[r2SCAN meta-GGA] Pd2Tl (Pnma, #62): formation energy per atom = -0.24 eV atom⁻¹
[r2SCAN meta-GGA] CuHTi (P4/nmm, #129): formation energy per atom = -0.30 eV atom⁻¹
[r2SCAN meta-GGA] BaKO7ScSi2 (P2_1/m, #11): theoretical density = 3.88 g/cc, energy above the convex hull of competing phases = -25 meV atom⁻¹, cohesion energy = 6.24 eV atom⁻¹
[r2SCAN meta-GGA] Ag3Br3Cs2Te (P2_1, #4): volume per atom = 33.1 Å³/atom
[r2SCAN meta-GGA] AuNa3S2 (R-3c, #167): volume per atom = 23.1 Å³/atom; vs experimental value: volume 23.31 Å³/atom (diffraction)
[HSE06 momentum matrix elements and transition energies] Hg in GaN: electron capture coefficient (radiative) = 0.625 10⁻¹³ cm³/s
[HSE06 hybrid DFT] monoclinic As2Te3: computed electronic band gap = 0.76 eV; vs experimental value: band gap 1.0 eV (monoclinic, 0 K)
[r2SCAN+rVV10] B2NNaO2(100) surface (Fmm2, #42): valence band maximum below the vacuum level = 4.87 eV
[DFT (PBE)] Hf2CuSb3 (P-4m2), (110) surface, another cut: γ_surf = 0.96 J/m2
[DFT (PBE)] B2 CuY: total magnetic moment per atom = 0.00 Bohr magnetons per atom
[r2SCAN+D4] LiScTe4Zr (P3m1, #156): total magnetic moment per atom = 0.00 Bohr magnetons per atom
[r2SCAN+rVV10] InSnF7 (P21): theoretical density = 5.16 g/cc, energy above the convex hull of competing phases = 9 meV atom⁻¹, cohesion energy = 4.14 eV atom⁻¹
[PET-MAD, by classical dynamics] H3Na5O4 (Cm, #8), element: Na, temperature: 600, vacancies: 2 (remark: an upper limit): log₁₀ of the sodium self-diffusion coefficient (or its upper limit) from molecular dynamics with a universal machine-learning potential at 600 K with 2% of Na sites vacant = -5.49 cm²/s, log σ_ion (or upper bound) for Na from uMLIP MD at T = 600 K and 2% Na-site vacancy concentration = -0.50 S/cm
[the study of a defect in HSE06 (on r2SCAN's structures)] K4SiO4 (C2/c), F on O's site: donor charge transition level below the conduction band edge in HSE06 = 0.50 eV, acceptor transition level of the defect above the valence band maximum (HSE06) = 4.09 eV, min(E_T − E_V, E_C − E_T) for the deepest defect level in HSE06 = 0.50 eV
[DFT (PBEsol)] In3Pt2 (P-3m1, #164), compare: mixture: GGA-PBEsol atomic volume = 19.81 Å³/atom, PBEsol formation enthalpy ΔH_f at 0 K = -0.489 eV atom⁻¹
[DFT (PBEsol)] InLi3Rb2S4 (P4_222, #93): total magnetic moment per atom = 0.00 Bohr magnetons per atom